Benchmark for CaTiF6 (Fm-3m)

Bulk modulus
- experiment: 29 GPa (powder, 295 K, high-pressure X-ray diffraction)
- calculated, DFT (PBE): 56 GPa
- calculated, DFT (r2SCAN): 63.9 GPa
- calculated, AFQMC on the volume (with the RPA's size correction): 61 GPa
- calculated, DFT (PBEsol): 63.16 GPa